{"formula": "hexagonal KO", "sg": "#189", "experiment": "KO (Cmce): volume = 19.10 Å³/atom (diffraction)", "xc": "PET-OMat-S (machine-learned potential)", "volume [A^3/atom]": 18.9}
{"formula": "hexagonal Ti2InC", "sg": "#194", "xc": "SevenNet-l3i5 (machine-learned potential)", "volume [A^3/atom]": 15.2}
{"formula": "tetragonal NbRu", "case": "P = 12 GPa", "experiment": "NbRu (P4/mmm) at ambient pressure: volume = 15.88 Å³/atom (diffraction)", "xc": "PBE", "volume [A^3/atom]": 15.2}
{"formula": "Mn2AgAl", "sg": "P4/mmm", "case": "spins alternating (110) planes", "xc": "PBEsol", "volume [A^3/atom]": 14.2}
{"formula": "monoclinic Ti2WNiSi4", "sg": "#6", "case": "(100) biaxial strain, ε = -2%", "xc": "PBEsol", "volume [A^3/atom]": 13.5}
{"formula": "rhombohedral GaBP2", "sg": "#160", "case": "under uniaxial strain of +1% in the [0001] direction", "xc": "LDA", "volume [A^3/atom]": 15.6}
{"formula": "tetragonal ZrSiS", "sg": "#129", "experiment": "volume = 16.86 Å³/atom (diffraction)", "xc": "LDA", "volume [A^3/atom]": 16.2}
{"formula": "matlockite PbFCl", "experiment": "volume = 20.31 Å³/atom (diffraction)", "xc": "PET-OMat-S (machine-learned potential)", "volume [A^3/atom]": 21.1}
{"formula": "trigonal ScGaP2", "sg": "#156", "xc": "PET-OMAD-S+D3(BJ) (machine-learned potential)", "volume [A^3/atom]": 22.0}
{"formula": "chalcopyrite MgSnAs2", "sg": "I-42d", "xc": "PET-OMat-S (machine-learned potential)", "volume [A^3/atom]": 28.6}
{"formula": "ThCr2Si2-type LaCo2Si2", "sg": "#139", "experiment": "volume = 16.27 Å³/atom (diffraction)", "xc": "PBEsol", "volume [A^3/atom]": 15.6}
{"formula": "anatase-type ZrO2", "sg": "I41/amd", "case": "-1.5% uniaxial strain along [001]", "experiment": "unstrained ZrO2 (P21/c): volume = 11.73 Å³/atom (298 K, diffraction)", "xc": "PBEsol", "volume [A^3/atom]": 14.1}
{"formula": "rhombohedral ScCu3Se3", "sg": "#148", "xc": "r2SCAN", "volume [A^3/atom]": 18.5}
{"formula": "monoclinic Ta2As3", "sg": "#12", "xc": "PBEsol", "volume [A^3/atom]": 18.5}
{"formula": "Ag3Cu3Al2", "sg": "Pm", "xc": "PET-OMAD-S (machine-learned potential)", "volume [A^3/atom]": 14.1}
{"formula": "hexagonal Ca3ReH7", "sg": "#194", "xc": "PBE", "volume [A^3/atom]": 13.2}
{"formula": "orthorhombic NaHgVO4", "sg": "#63", "xc": "PBE+U", "volume [A^3/atom]": 15.4}
{"formula": "monoclinic CoNiAl2", "sg": "#4", "case": "P = 6 GPa", "xc": "r2SCAN", "volume [A^3/atom]": 11.5}
{"formula": "tetragonal TiO2", "sg": "#137", "experiment": "TiO2 (P42/mnm): volume = 10.40 Å³/atom (diffraction)", "xc": "r2SCAN", "volume [A^3/atom]": 9.8}
{"formula": "tetragonal WSO6", "sg": "#139", "case": "P = 7.5 GPa", "xc": "PBEsol", "volume [A^3/atom]": 10.6}
{"formula": "alpha-quartz SiO2", "sg": "P3221", "experiment": "volume = 12.57 Å³/atom (diffraction)", "xc": "PBE+D3(BJ)", "volume [A^3/atom]": 11.9}
{"formula": "tetragonal Ba2TiTaO6", "sg": "#123", "case": "P = 12 GPa", "xc": "PBEsol", "volume [A^3/atom]": 12.4}
{"formula": "tetragonal MoGeSi", "sg": "#123", "case": "(001) biaxial strain, ε = +0.75%", "xc": "PBEsol", "volume [A^3/atom]": 14.2}
{"formula": "orthorhombic BeS2", "sg": "#66", "case": "(001) biaxial strain, ε = +1.5%", "xc": "PBEsol", "volume [A^3/atom]": 21.0}
{"formula": "orthorhombic Na3BiMn2O6", "sg": "#70", "xc": "PBE+U", "volume [A^3/atom]": 12.6}
{"formula": "orthorhombic NbTi3Si2Ge2", "sg": "#47", "case": "under uniaxial strain of +1% in the [001] direction", "xc": "PBEsol", "volume [A^3/atom]": 15.2}
{"formula": "tetragonal CeFeCoP2", "sg": "#119", "xc": "LDA", "volume [A^3/atom]": 14.1}
{"formula": "tetragonal Ag2Na2PF", "sg": "#99", "case": "P = 10 GPa", "xc": "LDA", "volume [A^3/atom]": 14.4}
{"formula": "orthorhombic TiWAl4", "sg": "#38", "xc": "EAM (force field)", "volume [A^3/atom]": 17.0}
{"formula": "orthorhombic TiWO5", "sg": "#31", "case": "(100) biaxial strain, ε = +1.5%", "xc": "PET-OMat-S (machine-learned potential)", "volume [A^3/atom]": 13.9}
{"formula": "delta1-MoN", "case": "under uniaxial strain of -2% in the [1-100] direction", "experiment": "unstrained MoN (P63mc): volume = 10.01 Å³/atom (diffraction)", "xc": "PBE", "volume [A^3/atom]": 10.0}
{"formula": "orthorhombic Sr2OF2", "sg": "#65", "xc": "SevenNet-0+D3(BJ) (machine-learned potential)", "volume [A^3/atom]": 17.2}